Computed values

We ran DFT-LDA on a (112̄0)-oriented PbCdSSe surface [R3m] (4.0 Å thick film) and found that its electron affinity is 3.65 eV.
We ran LAK on a (101̄0)-oriented wurtzite magnesium telluride surface (7.9 Å thick film) and found that its electron affinity is 2.92 eV.
We ran HSE06 hybrid DFT on a (112̄0)-oriented ordered PbS₀.₅Se₀.₅ surface [R3̄m] (8.5 Å thick film) and found that its electron affinity is 3.24 eV.
When a (010)-oriented ordered Sn₀.₅Si₀.₅O₂ surface [Cmmm] (6.4 Å thick film) is calculated with r2SCAN meta-GGA, the electron affinity is 5.54 eV.
We ran r2SCAN+D3(BJ) on the (100) surface of InAgTe2 [P-421m] (3.7 Å film) and found that its electron affinity is 4.46 eV.
We ran revPBE+D3(BJ) on a (101̄0)-oriented LiAgF₂ surface [R3̄m] (5.1 Å thick film) and found that its electron affinity is 4.27 eV.
We ran r2SCAN meta-GGA on a (112̄0)-oriented sodium yttrium sulfide surface [R3̄m] (5.9 Å thick film) and found that its electron affinity is 2.67 eV.
When a (001)-oriented Al₄GeO₈ surface [C2/m] (15.2 Å thick film) is calculated with LAK, the electron affinity is 3.97 eV.
When the (001) surface of clinopyroxene MgGeO3 [C2/c] (10.3 Å film) is calculated with DFT-LDA, the electron affinity is 4.89 eV.
We ran HSE06@PBE on a (001)-oriented c-elemental silicon surface (H-terminated 21.7 Å slab) and found that its electron affinity is 3.71 eV.
We ran DFT (PBEsol) on the (11-20) surface of Cd2AsCl [R3m] (8.8 Å film) and found that its electron affinity is 4.38 eV.
When a (110)-oriented zincblende gallium monophosphide surface (3.9 Å thick film) is calculated with DFT (PBE), the electron affinity is 3.70 eV. Experimentally, it has an electron affinity of 3.74 eV ((110) face, photoemission ionisation energy less the band gap).
When a (010)-oriented TaVO₅ surface [P2₁/m] (7.4 Å thick film) is calculated with DFT (PBEsol), the electron affinity is 4.93 eV.
We ran DFT-LDA on a sheet of Ge₂SbAlS₅ [P3m1] (1-layer-thick film) (remark: doubtful) and found that its electron affinity is 4.47 eV.
We ran DFT-LDA on a (100)-oriented InAl₂PAs₂ surface [I4̄m2] (10.1 Å thick film) and found that its electron affinity is 4.72 eV.
When a (001) film of silver monochloride (t ≈ 11 Å, outermost Ag atoms replaced with Li) is calculated with vdW-DF-cx, the electron affinity is 3.32 eV.
When a (112̄0)-oriented KInS₂ surface [R3̄m] (7.9 Å thick film) is calculated with PBE+D3(BJ), the electron affinity is 2.75 eV.
We ran PW91 on a (110) film of BaTe (about 10 Å thick, with Pb for the outermost Ba) and found that its electron affinity is 4.46 eV.
When a phosphorus substitutional on nitrogen in a sheet of zirconium nitride bromide (1/8 substitution) is calculated with DFT-LDA (remark: doubtful), the electron affinity is 5.01 eV.
We ran HSE06@PBE on a (100)-oriented strontium hydride bromide surface [P4/nmm] (8.4 Å thick film) and found that its electron affinity is 1.30 eV.
We ran PBE+D3(BJ) on a sheet of Zn₂PBr [R3m] (1-layer-thick film) (remark: doubtful) and found that its electron affinity is 3.69 eV.
When a sheet of 3R-tungsten(IV) sulfide [R3m] (1-layer-thick film) is calculated with DFT-LDA, the electron affinity is 4.03 eV.
We ran DFT-LDA on a (101)-oriented nickel sulphide surface [P4₂/mmc] (8.5 Å thick film) and found that its electron affinity is 5.21 eV.
When a neutral bromine antisite on the chlorine site in a sheet of Ti₂N₂ClBr (24-atom simulation cell) is calculated with DFT (PBEsol) (remark: doubtful), the electron affinity is 5.66 eV.
When the (11-20) surface of Si2GeSn [R3m] (10.3 Å film, hydrogen-capped) is calculated with PBE+D3, the electron affinity is 3.46 eV.
When a (001)-oriented cotunnite-type calcium difluoride surface (13.9 Å thick film) is calculated with PBE0@PBE, the electron affinity is 0.65 eV.
When a (112̄0)-oriented InScO₃ surface [P3m1] (10.1 Å thick film) is calculated with HSE06 hybrid DFT, the electron affinity is 2.24 eV.
When a (100)-oriented silicon(IV) oxide surface [Pna2₁] (10.2 Å thick film) is calculated with HSE06 hybrid DFT, the electron affinity is 4.02 eV. As measured, SiO2 (phase not stated) has an electron affinity of 0.9 eV.
When a sheet of CdSnS₂ [R3m] (1-layer-thick film) is calculated with rev-vdW-DF2 (remark: doubtful), the electron affinity is 5.56 eV.
We ran DFT-LDA on a sheet of WSeTe [P6₃mc] (layer count 3) (remark: doubtful) and found that its electron affinity is 5.58 eV.
When the (11-20) surface of LiBC [P63/mmc] (8.2 Å film) is calculated with DFT (PBEsol), the electron affinity is 3.38 eV.
We ran r2SCAN+D3(BJ) on a sheet of WMo₂S₆ [Cm] (layer count 3) (remark: doubtful) and found that its electron affinity is 4.36 eV.